Simulation summary

According to PET-MAD-S 1.6 (machine-learned potential), Ge2ZrTiO6 (space group Pmm2) (at a pressure of 3 GPa) has a cell volume per atom of 12.9 Å³ per atom.
At the DFT (r2SCAN) level, CaMgSi2O6 diopside (+1% (001) biaxial strain) shows a distance from oxygen to the furthest atom in its first coordination sphere of 1.687 Å and a strain perpendicular to the (001) plane of -0.397 %.
At the DFT-PBE level, Fe2Cd3Ge (space group Fd-3m) shows a cell volume per atom of 17.3 Å³ per atom.
At the WC level, ordered InP0.5Sb0.5 (space group P3m1) shows a cell volume per atom of 29.7 Å³ per atom.
According to DFT-PBEsol, BeZnS2 (space group R3m) has a low-frequency dielectric constant of 8.3.
At the MACE-MPA-0 (machine-learned potential) level, PtNiAl2 (space group P2_1) (+1.6% (010) biaxial strain) shows a cell volume per atom of 13.9 Å³ per atom.
According to DFT-PBEsol, Mo2SSe2Te (space group P3m1) (-0.75% (0001) biaxial strain) has a hole effective mass m_h* harmonically averaged over directions of 1.112 m0.
According to Stillinger-Weber (force field), Cd4HgSe2Te3 (space group Imm2) (+0.5% (100) biaxial strain) has an E(ε) − E(0) of 0.397 meV/atom and a mean biaxial stress (tension positive) of 0.411 GPa.
According to PBE0@PBE, SiO2 (space group I4_1/amd) has a theoretical direct gap E_g,dir of 9.322 eV. Measurements on SiO2 (P42/mnm) find an optical gap of 8.75 eV (single crystal, 290 K, optical absorption threshold).
According to DFT-PBE, Ca2CuSbO4 (space group P4/mmm) has an electronic density of states near the Fermi level (within about 0.2 eV) of 0.222 states/eV per atom.
According to DFT-PBE, a 2D sheet of MnSSe (remark: doubtful) has an electron work function of 5.07 eV.
At the DFT-PBEsol level, GeO2 (space group P1) shows a theoretical direct gap E_g,dir of 3.734 eV. When GeO2 (rutile, P42/mnm) is measured, the band gap is 4.68 eV.